Pb4Sn2SeTe5 (P3m1) | r2SCAN | unit-cell parameter a 4.536 Å | unit-cell edge length c 22.46 Å
BaLaAu2Zn2 (P-3m1, No. 164), Al substituting for Zn (AlZn), 1 of 8 replaced | r2SCAN | unit-cell parameter a 4.627 Å | unit-cell edge length c 8.362 Å | ⟨d⟩ from the doped site to its 3 NNs 2.614 Å | change in average atomic volume 0.460 %
SrAs3 (strontium triarsenide) (C2/m, No. 12) | r2SCAN | unit-cell parameter a 9.653 Å | b lattice parameter 7.723 Å | unit-cell edge length c 5.936 Å [experimental value: a = 9.605, b = 7.665, c = 5.873 Å (X-ray diffraction, on the paper's own axes)]
KNaTl2O2 (Cm), Pb substituting for Tl (site 1 of 2), 1 in 12 | r2SCAN | unit-cell parameter a 12.99 Å | b lattice parameter 3.557 Å | unit-cell edge length c 6.062 Å | ⟨d⟩ from the doped site to its 3 NNs 2.230 Å | change in average atomic volume 1.357 %
RhIr2Te6 (C2/m, No. 12) | r2SCAN | unit-cell parameter a 20.04 Å | b lattice parameter 4.027 Å | unit-cell edge length c 5.410 Å | mass per unit volume 9.534 g cm⁻³ | average nearest-neighbour interatomic distance 2.641 Å | β angle of the conventional unit cell 90.29 deg
Al3P2Sb (P-4m2, No. 115) | r2SCAN | unit-cell parameter a 4.039 Å | unit-cell edge length c 17.08 Å
HfTaAg (P4/nmm, No. 129), Mo substituting for Ta (MoTa), 1 of 8 replaced | r2SCAN | unit-cell parameter a 3.398 Å | unit-cell edge length c 9.716 Å | ⟨d⟩ from the doped site to its 14 NNs 3.074 Å | change in average atomic volume -0.651 %
NaLiNb2Te4 (C2/m) | r2SCAN | unit-cell parameter a 6.593 Å | b lattice parameter 3.807 Å | unit-cell edge length c 15.39 Å | mass per unit volume 6.242 g cm⁻³ | average nearest-neighbour interatomic distance 2.872 Å | average bond length from Nb to its 6 closest atoms 2.819 Å
Cd2HgSeTe2 (Cmc21), Bi substituting for Se, 1 in 6 | r2SCAN | unit-cell parameter a 13.58 Å | b lattice parameter 7.904 Å | unit-cell edge length c 7.518 Å | ⟨d⟩ from the doped site to its 4 NNs 2.818 Å | change in average atomic volume 1.371 %
PdAgF4 (P2_1/c, No. 14) | r2SCAN | unit-cell parameter a 5.863 Å | b lattice parameter 5.217 Å | unit-cell edge length c 5.846 Å
Ti4N3 (Cmmm, No. 65), Mo substituting for Ti (MoTi) (5-fold site), 1 of 16 replaced | r2SCAN | unit-cell parameter a 5.973 Å | b lattice parameter 8.396 Å | unit-cell edge length c 2.997 Å | ⟨d⟩ from the doped site to its 5 NNs 2.178 Å | change in average atomic volume 0.098 %
ordered MgS0.2Se0.8 (Immm, No. 71), Sb substituting for S (SbS), 1 of 7 replaced | HSE06 | unit-cell parameter a 3.862 Å | b lattice parameter 5.437 Å | unit-cell edge length c 19.13 Å | ⟨d⟩ from the doped site to its 6 NNs 2.856 Å | change in average atomic volume 1.341 %
ordered Ta0.5Nb0.5N (P321, No. 150), As substituting for N (AsN) (next to 2 Nb and 3 Ta), 1 of 18 replaced | r2SCAN | unit-cell parameter a 5.288 Å | unit-cell edge length c 5.870 Å | ⟨d⟩ from the doped site to its 5 NNs 2.387 Å | change in average atomic volume 3.888 %
ilmenite-type zinc tin trioxide (R-3, No. 148), Rh substituting for Zn (RhZn), 1 of 8 replaced | r2SCAN | unit-cell parameter a 5.321 Å | unit-cell edge length c 14.07 Å | change in average atomic volume 0.862 %
Ta2CN (P3m1) | r2SCAN | unit-cell parameter a 3.256 Å | unit-cell edge length c 5.892 Å | mass per unit volume 11.90 g cm⁻³ | average nearest-neighbour interatomic distance 2.040 Å | minimum atomic pair distance r_min 2.038 Å
Zn2AlNO2 (Cmc2_1, No. 36), Pb substituting for Al (PbAl), 1 of 6 replaced | r2SCAN | unit-cell parameter a 9.630 Å | b lattice parameter 5.570 Å | unit-cell edge length c 5.242 Å | ⟨d⟩ from the doped site to its 4 NNs 2.210 Å | change in average atomic volume 3.920 %
Zr2TiGe2 (P4/mbm, No. 127) | r2SCAN | unit-cell parameter a 6.972 Å | unit-cell edge length c 3.796 Å | mass per unit volume 6.759 g cm⁻³ | average nearest-neighbour interatomic distance 2.673 Å | average bond length from Zr to its 6 closest atoms 2.807 Å
CaCr2HfO6 (R3, No. 146), Sn substituting for Cr (SnCr) (site 1 of 2), 1 of 8 replaced | r2SCAN | unit-cell parameter a 5.323 Å | unit-cell edge length c 13.91 Å | ⟨d⟩ from the doped site to its 6 NNs 2.065 Å | change in average atomic volume 3.164 %
BaTiO3 (barium metatitanate) (Amm2, No. 38), Cd substituting for Ti (CdTi), with 25% cadmium | PBEsol | unit-cell parameter a 4.041 Å | b lattice parameter 5.716 Å | unit-cell edge length c 5.717 Å | ⟨d⟩ from the doped site to its 6 NNs 2.164 Å | change in average atomic volume 4.106 %
orthorhombic LaGaO3 (Pnma), Y substituting for La, 25% Y | HSE06 | unit-cell parameter a 5.522 Å | b lattice parameter 7.738 Å | unit-cell edge length c 5.443 Å | ⟨d⟩ from the doped site to its 8 NNs 2.456 Å | change in average atomic volume -1.412 %
ordered Cd0.4Hg0.6S0.2Te0.8 (Cm, No. 8) | r2SCAN | unit-cell parameter a 7.880 Å | b lattice parameter 4.562 Å | unit-cell edge length c 18.74 Å | mass per unit volume 6.813 g cm⁻³ | average nearest-neighbour interatomic distance 2.754 Å | average bond length from Cd to its 4 closest atoms 2.743 Å
ordered Cd0.2Hg0.8Te (Imm2, No. 44) | r2SCAN | unit-cell parameter a 4.651 Å | b lattice parameter 23.23 Å | unit-cell edge length c 6.564 Å | mass per unit volume 7.272 g cm⁻³ | average nearest-neighbour interatomic distance 2.842 Å | minimum atomic pair distance r_min 2.839 Å
Ni7Sn (P-6m2, No. 187), Pt substituting for Ni (PtNi) (site 1 of 3), 1 of 21 replaced | r2SCAN | unit-cell parameter a 5.111 Å | unit-cell edge length c 4.179 Å | ⟨d⟩ from the doped site to its 12 NNs 2.594 Å | change in average atomic volume 1.699 %
Sr2NiPoO6 (C2/m, No. 12), N substituting for O (NO) (5-fold site), 1 of 18 replaced | r2SCAN | unit-cell parameter a 9.796 Å | b lattice parameter 5.642 Å | unit-cell edge length c 5.736 Å | mean distance between the dopant and the closest atom 1.834 Å | change in average atomic volume 0.331 %
TiGa2 (I41/amd) | r2SCAN | unit-cell parameter a 3.905 Å | unit-cell edge length c 24.23 Å | mass per unit volume 6.736 g cm⁻³ | average nearest-neighbour interatomic distance 2.662 Å | minimum atomic pair distance r_min 2.633 Å [experimental value: a = 3.929 Å (HfGa2 type)]
PdZrAs2 (P4/nmm, No. 129) | r2SCAN | unit-cell parameter a 3.879 Å | unit-cell edge length c 9.376 Å | mass per unit volume 8.180 g cm⁻³ | average nearest-neighbour interatomic distance 2.697 Å | minimum atomic pair distance r_min 2.589 Å
SrCu2O3 (Pmmn, No. 59), Ca substituting for Sr (CaSr), 1 of 8 replaced | r2SCAN | unit-cell parameter a 3.920 Å | b lattice parameter 11.46 Å | unit-cell edge length c 3.477 Å | ⟨d⟩ from the doped site to its 8 NNs 2.543 Å | change in average atomic volume -1.276 %
Ni2Ge (dinickel germanide) (P6_3/mmc, No. 194), Ta substituting for Ge (TaGe), with 8.33% tantalum | r2SCAN | unit-cell parameter a 4.005 Å | unit-cell edge length c 5.026 Å | ⟨d⟩ from the doped site to its 11 NNs 2.544 Å | change in average atomic volume 1.164 %
Sc19NbGe12 (P312, No. 149) | r2SCAN | unit-cell parameter a 7.934 Å | unit-cell edge length c 11.68 Å
LaYBi2 (R-3m, No. 166), Ge substituting for Bi (GeBi), 1 of 14 replaced | r2SCAN | unit-cell parameter a 4.575 Å | unit-cell edge length c 22.34 Å | ⟨d⟩ from the doped site to its 6 NNs 3.079 Å | change in average atomic volume -1.352 %
Ti2MoAl (P4/mmm, No. 123) | r2SCAN | unit-cell parameter a 3.248 Å | unit-cell edge length c 6.084 Å | mass per unit volume 5.658 g cm⁻³ | average nearest-neighbour interatomic distance 2.730 Å | minimum atomic pair distance r_min 2.704 Å
Ta6GeSe11 (P31m, No. 157), intermediate pair configuration | r2SCAN+D3(BJ) | unit-cell parameter a 5.955 Å | unit-cell edge length c 25.27 Å | shortest Ge–Ge distance 3.438 Å